Compound; Symmetry; Case; Functional; Remark; Result; measured
InGa3Te2Se2; R3m, no. 160; (0001) plane strained biaxially by +1%; DD-r2SCANH+SOC; -; calculated E_g^dir 0.862 eV; -
scandium gallium oxide (Sc3GaO); Pm-3m, no. 221; -; LDA; -; calculated band-gap energy 0.00 eV; -
AlNbO4 (aluminum niobate); F-43m, no. 216; at the lattice parameters of AlVO4; HSE06; -; calculated E_g^dir 6.706 eV; -
GaB3Sb2As2; Cm, no. 8; [010] axis strained by +2%, remaining dimensions unchanged; PET-OMAD-S (machine-learned potential); without LO-TO splitting; highest Γ-point phonon frequency 619 1/cm; -
Sc6SiGeC2; Fm-3m; -0.8% biaxial strain in the (001) plane; HSE06; without LO-TO splitting; highest Γ-point phonon frequency 612 1/cm; -
cesium rubidium potassium hydride (CsRb2KH4); P4/mmm, no. 123; -; r2SCAN+D3(BJ); doubtful: the cell and its end members may not have kept one structure; formation energy referenced to the Pm-3m phases of Rb3KH4 and Cs3KH4 9.345 meV atom⁻¹; -
titanium niobium silicide (TiNbSi2); Immm, no. 71; -; r2SCAN; -; volume per atom 15.1 Å^3/atom; -
Ca2Ag3Au intermetallic; R-3m, no. 166; -; HSE06; without LO-TO splitting; highest Γ-point phonon frequency 181 1/cm; -
magnesium indium hafnium oxide (MgIn2HfO6); R3, no. 146; [11-20] axis strained uniaxially by -4.5%; SevenNet-l3i5 (machine-learned potential); -; lowest zone-center optical phonon frequency (negative if imaginary) 114.2 1/cm; -
rock-salt tantalum carbide; -; -1.5% biaxial strain parallel to (110), zero out-of-plane strain; PET-OMat-S (machine-learned potential); without LO-TO splitting; highest Γ-point phonon frequency 566 1/cm; -
gallium aluminum phosphide (GaAl5P6); P-4m2, no. 115; -; PET-OMat-S (machine-learned potential); -; "directionally averaged lattice thermal conductivity κ_L at 300 K 44.29 W m-1 K-1; κ_L (⊥ c, 300 K) 50.84 W m-1 K-1; κ_ph ∥ c at 300 K 31.19 W m-1 K-1; average κ_L at 300 K (isotopically pure) 44.84 W m-1 K-1"; -
MgZr2Al intermetallic; I4/mmm, no. 139; -; HSE06; doubtful: it includes the strain energy of another functional's geometry; ΔH_f -0.20 eV per atom; -
Sr2Si3Al5; P-4m2, no. 115; -; r2SCAN; -; ΔH_f -0.20 eV per atom; -
lanthanum palladium copper germanide (La2PdCuGe2); P-6m2, no. 187; [1-100] axis strained by +2.4%, remaining dimensions unchanged; HSE06; -; calculated band-gap energy 0.00 eV; -
lithium lanthanum sulfide (Li2LaS3); P-3m1, no. 164; -; r2SCAN; -; N(E) within ~0.2 eV of E_F 0.758 states/eV per atom; -
Nb6Cr; C2/m; -; r2SCAN; -; "d_min(Nb–first shell) 2.691 Å; distance from Nb to its farthest first-shell neighbor 3.384 Å"; -
tin silicide (SnSi3); P-6m2, no. 187; [0001] axis strained uniaxially by +0.5%; GFN1-xTB (tight binding); -; "E(ε) − E(0) 0.272 meV atom⁻¹; uniaxial stress (+ tensile, − compressive) 0.595 GPa"; -
NbRuIrMo intermetallic; Pmmm, no. 47; -; PBEsol; -; "N(E) within ~0.2 eV of E_F 1.002 states/eV per atom; mean Fermi speed 5.399 10⁵ m/s"; -
CsRbHCl; R3m, no. 160; (0001) plane strained biaxially by +1.6%; HSE06; -; (0001) out-of-plane strain -1.295 %; -
chalcostibite copper antimony disulfide; Pnma, no. 62; [010] axis strained uniaxially by -2.4%; r2SCAN; -; volume per atom 20.8 Å^3/atom; unstrained CuSbS2 (Pnma): volume 20.70 Å³/atom (diffraction)
V3IrGeSi3; R3, no. 146; -; HISS; -; N(E) within ~0.2 eV of E_F 0.169 states/eV per atom; -
VMnIrNi intermetallic; Pmmm, no. 47; [100] axis strained uniaxially by -1%; optB88-vdW; doubtful; "N(E) within ~0.2 eV of E_F 0.941 states/eV per atom; mean Fermi speed 2.992 10⁵ m/s; spin polarisation near the Fermi level 0.31 %; highest spin magnetic moment among all atomic sites 2.345 μB"; -
Ag5BiF8; C2/m; -; LDA; -; calculated E_g^dir 1.317 eV; -
W2VSi2C5; P3m1, no. 156; -; SCAN+rVV10; -; volume per atom 11.4 Å^3/atom; -
magnesium zinc selenide (MgZn2Se3); Pmn21, no. 31; -; HLE17; -; m_e* 0.20 m0; -
Cd2Be2S3Se; Amm2; at 10 GPa; PBEsol; without LO-TO splitting; highest Γ-point phonon frequency 615 1/cm; -
TlVOBr3Cl; P1, no. 1; -; DD-PBE0+SOC; -; calculated band-gap energy 1.07 eV; -
Si2SnGe; Cc; -2% uniaxial strain along [001]; LDA; -; "E(ε) − E(0) 3.829 meV atom⁻¹; uniaxial stress (+ tensile, − compressive) -2.662 GPa"; -
HfTaNbAl9; Fmm2; -; PBEsol; -; intrinsic resistivity at 300 K 23.2 micro-ohm cm; -
Cd2SnGeAs4; I-4, no. 82; -; LDA; -; ΔH_f -0.06 eV per atom; -
Pd5Sn; C2; -; r2SCAN; -; ΔH_f -0.35 eV per atom; -
indium gallium aluminum antimonide (In4GaAl3Sb8); I-4m2, no. 119; -; PBEsol; -; incompressibility 48 GPa; -